With r²SCAN, we obtain for Al35O3N33 [P3m1] an atomic volume of 10.5 Å³ per atom.

Calculations on Hf3Po2Ti [#99] with r2SCAN+D4 yield an atomic volume of 25.6 Å³ per atom.

With GGA-PBEsol, we obtain for O4SnZr [#13] an atomic volume of 12.2 Å³ per atom.

Calculations on MgCu2-type Fe2Zr with r²SCAN yield an atomic volume of 14.9 Å³ per atom. In experiments on it, the volume is 14.83 Å³/atom (diffraction).

With r2SCAN+rVV10, we obtain for CsLi2O4TiTl [#46] an atomic volume of 15.6 Å³ per atom.

With r2SCAN+rVV10, we obtain for SeTe3W2 [#6] an atomic volume of 25.5 Å³ per atom.

Calculations on O5PV2 [#141] with r²SCAN yield an atomic volume of 11.2 Å³ per atom.

With r²SCAN, we obtain for LaRu3Ta2 [#123] an atomic volume of 17.9 Å³ per atom.